Simulation summary

DFT (PBEsol) gives GePtO4 [Cmmm] a lowest ω_opt(Γ) (< 0 if imaginary) of -82.28 cm-1.

DFT (PBEsol) gives GeSi2 [I41/amd, No. 141] (remark: without LO-TO splitting) a highest-frequency Γ mode without LO–TO splitting of 482 cm-1.

rVV10 gives ordered WS1.5Te0.5 [Pm, No. 6] (remark: doubtful) a conduction-band effective mass of 0.57 m_e.

r2SCAN meta-GGA gives Sc2AsS [R-3m, No. 166] a phonon-limited in-plane resistivity ρab at 300 K of 19.17 μΩ·cm, a phonon resistivity ρph parallel to c at T = 300 K of 17.36 μΩ·cm, an electron-phonon coupling constant λ of 0.318 and an electronic MFP λe (T = 300 K) of 7.892 nm.

HSE06 hybrid DFT gives NbPtCu4 [F-43m, No. 216] a cell volume per atom of 13.0 Å^3/atom.

r2SCAN meta-GGA gives Zr3SiO8 [I-42m, No. 121] (lattice fixed to that of Zr3GeO8) a calculated minimum direct band gap of 4.556 eV.

DFT (PBEsol) gives MgLu3O [Pm-3m, No. 221] (+3% (111) biaxial strain) a calculated band gap Eg of 0.00 eV.

rMS-RPBEl gives CaMg2Cu3 [P4/mmm, No. 123] a D(E) averaged from about 0.2 eV below to about 0.2 eV above EF of 0.411 states/eV per atom.

evGW@r2SCAN gives FeNbO4 [Pnc2, No. 30] (lattice fixed to that of ScNbO4) a calculated band gap Eg of 4.35 eV. In experiments on unstrained FeNbO4 (phase not stated), the band gap is 2.05 eV (indirect, photoelectrolysis quantum efficiency).

r2SCAN meta-GGA gives RhAsTe [P213, No. 198] (remark: doubtful) a static dielectric constant of 26.8.

r2SCAN+SOC gives Ca3Cd2Sb4 [C2/m, No. 12] a D(E) averaged from about 0.2 eV below to about 0.2 eV above EF of 0.158 states/eV per atom.

BEEF-vdW gives Cu2SnSb [R-3m, No. 166] (lattice fixed to that of Au2SnSb) (remark: without LO-TO splitting) a highest-frequency Γ mode without LO–TO splitting of 95 cm-1.

SevenNet-0 (machine-learned potential) gives YCu4Zn2 [I4/mmm, No. 139] (+1.5% (001) biaxial strain) (remark: without LO-TO splitting) a highest-frequency Γ mode without LO–TO splitting of 250 cm-1.

r2SCAN meta-GGA gives Ga2Te3 [Cc, No. 9] a cell volume per atom of 32.1 Å^3/atom.

HSE06 hybrid DFT gives BaCaZn2Sn2 [P-3m1, No. 164] a lowest ω_opt(Γ) (< 0 if imaginary) of 41.65 cm-1.

HSE06 hybrid DFT gives CaLaPd6Au4 [Immm, No. 71] a formation energy per atom of -0.62 eV atom⁻¹.

PET-OMAD-S+D3(BJ) (machine-learned potential) predicts that KCl [Cmcm, No. 63] has a cell volume per atom of 35.7 Å^3/atom. Experimentally, KCl (Fm-3m) has a volume of 30.94 Å³/atom (diffraction).

HSE12s predicts that ScIn2AlO6 [C2/m, No. 12] has a calculated minimum direct band gap of 3.596 eV.

r2SCAN+D3(BJ) predicts that Sr3Bi2S4Te2 [R-3m, No. 166] has a cell volume per atom of 29.4 Å^3/atom.

r2SCAN meta-GGA predicts that Hg2SnTe2Se2 [P2, No. 3] (6 GPa) (remark: without LO-TO splitting) has a highest-frequency Γ mode without LO–TO splitting of 226 cm-1.

DFT (PBEsol) predicts that Cu2SiO4 [I-42d] (-0.8% biaxial strain in the (001) plane) has a D(E) averaged from about 0.4 eV below to about 0.4 eV above EF of 0.762 states/eV per atom, a spin polarisation of the electronic states near the Fermi level of -34.83 %, a highest spin moment of any atom of 0.531 μ_B, a strain energy of 0.090 meV/atom and a mean biaxial stress (tension positive) of -0.117 GPa.

r2SCAN+SOC gives KAlSbH [R3m, No. 160] (-1% (0001) biaxial strain) a calculated band gap Eg of 1.82 eV.

DFT (PBEsol) predicts that hexagonal K3Bi [P63/mmc, No. 194] (remark: doubtful: the gap is so narrow that the bands may be crossed or inverted) has a calculated minimum direct band gap of 0.096 eV.

MACE-MPA-0 (machine-learned potential) predicts that Ba2LaBiO6 [R-3, No. 148] has a cell volume per atom of 17.6 Å^3/atom.